Task: estimate the a learned potential, quasi-harmonic to first order, on a structure that the potential relaxed and DFT didn't result for LiNi3O4 (space group Pm-3m).
Answer: α_c (300 K, MLIP) 11.4 ppm/K

Task: estimate the a learned potential, quasi-harmonic to first order, on a structure that the potential relaxed and DFT didn't result for Zr3Nb2Sn4 (space group P6_3/mcm).
Answer: α_c (300 K, MLIP) 7.6 ppm/K

Q: What does PET-OMat, quasi-harmonic to first order, on a structure that the potential relaxed and DFT didn't give for ErAlMoO6 (space group P312)?
A: The α_c (300 K, MLIP) is 5.2 ppm/K.

Q: What does a learned potential, quasi-harmonic to first order, on a structure that the potential relaxed and DFT didn't give for SrOs4Sb12 (space group Im-3)?
A: The α_c (300 K, MLIP) is 7.7 ppm/K.

Task: estimate the a learned potential, quasi-harmonic to first order, on a structure that the potential relaxed and DFT didn't result for Ni4BeB4 (space group Immm).
Answer: α_c (300 K, MLIP) 3.4 ppm/K

Task: estimate the a learned potential, quasi-harmonic to first order, on a structure that the potential relaxed and DFT didn't result for cubic NiO.
Answer: α_c (300 K, MLIP) 9.4 ppm/K
As measured, NiO (Fm-3m) has a linear thermal expansion coefficient of 9.98 10⁻⁶/K (298 K, provisionally recommended instantaneous coefficient).

Task: estimate the a learned potential, quasi-harmonic to first order, on a structure that the potential relaxed and DFT didn't result for V3P (space group Pm-3n).
Answer: α_c (300 K, MLIP) 7.6 ppm/K

Task: estimate the a learned potential, quasi-harmonic to first order, on a structure that the potential relaxed and DFT didn't result for ZnCoO2 (space group R-3m).
Answer: α_c (300 K, MLIP) 10.9 ppm/K
In the lab, ZnCoO2 (alloy, Fm-3m) shows a linear thermal expansion coefficient of 14.9 10⁻⁶/K (300 to 900 K, synchrotron powder XRD).

Q: What does a learned potential, quasi-harmonic to first order, on a structure that the potential relaxed and DFT didn't give for DyZnSn (space group P63/mmc)?
A: The α_c (300 K, MLIP) is 15.1 ppm/K.

Task: estimate the a learned potential, quasi-harmonic to first order, on a structure that the potential relaxed and DFT didn't result for Cu2Ge2SiAs4 (space group I-4m2).
Answer: α_c (300 K, MLIP) 6.2 ppm/K

Task: estimate the a learned potential, quasi-harmonic to first order, on a structure that the potential relaxed and DFT didn't result for Ir5Zn2GaB2 (space group P4/mbm).
Answer: α_c (300 K, MLIP) 7.1 ppm/K

Q: What does a learned potential, quasi-harmonic to first order, on a structure that the potential relaxed and DFT didn't give for TbPd2SiP (space group I4mm)?
A: The α_c (300 K, MLIP) is 9.0 ppm/K.

Task: estimate the a learned potential, quasi-harmonic to first order, on a structure that the potential relaxed and DFT didn't result for CeCo2B6 (space group Immm).
Answer: α_c (300 K, MLIP) 4.0 ppm/K

Q: What does a learned potential, quasi-harmonic to first order, on a structure that the potential relaxed and DFT didn't give for Zr5Ir3H (space group P6_3/mcm)?
A: The α_c (300 K, MLIP) is 13.0 ppm/K.

Q: What does a learned potential, quasi-harmonic to first order, on a structure that the potential relaxed and DFT didn't give for W5GaSi2 (space group I4/mcm)?
A: The α_c (300 K, MLIP) is 12.5 ppm/K.

Q: What does a learned potential, quasi-harmonic to first order, on a structure that the potential relaxed and DFT didn't give for LiSc2In (space group Fm-3m)?
A: The α_c (300 K, MLIP) is 12.4 ppm/K.

Q: What does a learned potential, quasi-harmonic to first order, on a structure that the potential relaxed and DFT didn't give for LiFe3PdP12 (space group R-3)?
A: The α_c (300 K, MLIP) is 6.7 ppm/K.

Task: estimate the a learned potential, quasi-harmonic to first order, on a structure that the potential relaxed and DFT didn't result for Ba5Rh6Sb6 (space group Im-3m).
Answer: α_c (300 K, MLIP) 11.3 ppm/K

Q: What does a learned potential, quasi-harmonic to first order, on a structure that the potential relaxed and DFT didn't give for Lu2SnC (space group P63/mmc)?
A: The α_c (300 K, MLIP) is 7.1 ppm/K.

Q: What does a learned potential, quasi-harmonic to first order, on a structure that the potential relaxed and DFT didn't give for Ca2MgNi3N3 (space group P-62m)?
A: The α_c (300 K, MLIP) is 1.0 ppm/K.